Calculated properties

RbSn2Br5 [I4/mcm] / GGA-PBEsol / mean atomic volume: 31.3 A^3/atom
InPS4 [I-4] / GGA-PBEsol / mean atomic volume: 23.9 A^3/atom [observed: volume = 23.87 Å³/atom (diffraction)]
Bi2I4O13 [P212121] / r2SCANh / mean atomic volume: 15.8 A^3/atom [observed: volume = 15.62 Å³/atom (163 K, diffraction)]
orthorhombic B6Na3O13V [P212121] / GGA-PBEsol / mean atomic volume: 10.8 A^3/atom [observed: volume = 10.77 Å³/atom (273 K, diffraction)]
tetragonal europium(III) vanadate [I41/amd] / r2SCAN+rVV10 / mean atomic volume: 13.8 A^3/atom
cubic Cd2O7Re2 [Fd-3m] / B3LYP / mean atomic volume: 12.6 A^3/atom [observed: volume = 12.13 Å³/atom (diffraction)]
tetragonal Ga3Nb5 [I4/mcm] / RPBE / mean atomic volume: 17.3 A^3/atom [observed: volume = 16.78 Å³/atom (diffraction)]
EuZn2P2 [P-3m1] / LDA / mean atomic volume: 18.2 A^3/atom
orthorhombic lanthanum nickel dicarbide [Amm2] / vdW-DF-cx / mean atomic volume: 13.6 A^3/atom
h-lutetium manganite [P63cm] / GGA-PBE / mean atomic volume: 12.1 A^3/atom [observed: volume = 11.98 Å³/atom (diffraction)]
CaB3O3(OH)5·4H2O [P21/c] / RPBE (remark: it relaxed far from the starting structure) / mean atomic volume: 9.7 A^3/atom
orthorhombic tetraindium tritelluride [Pnnm] / GGA-PBE / mean atomic volume: 33.8 A^3/atom [observed: volume = 31.62 Å³/atom (diffraction)]
Ag2CrO4 [Pnma] / LDA / mean atomic volume: 12.6 A^3/atom [observed: volume = 13.99 Å³/atom (diffraction)]
cubic uranium(II) oxide [Fm-3m] / vdW-DF2 / mean atomic volume: 15.9 A^3/atom [observed: volume = 14.89 Å³/atom (diffraction)]
rock-salt CaTe [Fm-3m] / BLYP / mean atomic volume: 34.3 A^3/atom [observed: volume = 31.93 Å³/atom (diffraction)]
tetragonal Cr5Ge3 [I4/mcm] / revPBE / mean atomic volume: 13.5 A^3/atom
cubic Al2Mn3O12Si3 [Ia-3d] / rev-vdW-DF2 / mean atomic volume: 9.9 A^3/atom [observed: volume = 9.83 Å³/atom (293 K, diffraction)]
orthorhombic BrCdHgS [Cmmm] / revPBE / mean atomic volume: 54.5 A^3/atom
orthorhombic germanium(II) selenide / GGA-PBE / mean atomic volume: 24.6 A^3/atom [observed: volume = 22.91 Å³/atom (diffraction)]
orthorhombic Swarts reagent [Ama2] / OFR2 / mean atomic volume: 16.0 A^3/atom [observed: volume = 16.76 Å³/atom (diffraction)]
EuPd2Si2 [I4/mmm] / LDA / mean atomic volume: 16.8 A^3/atom
cubic perovskite barium zirconium oxide / HSE / mean atomic volume: 14.8 A^3/atom [observed: volume = 14.73 Å³/atom (diffraction)]
zircon (ZrSiO4) / SCAN / mean atomic volume: 10.9 A^3/atom [observed: volume = 10.86 Å³/atom (diffraction)]
cristobalite-type boron orthophosphate / revPBE+D3 / mean atomic volume: 10.5 A^3/atom [observed: volume = 10.38 Å³/atom (diffraction)]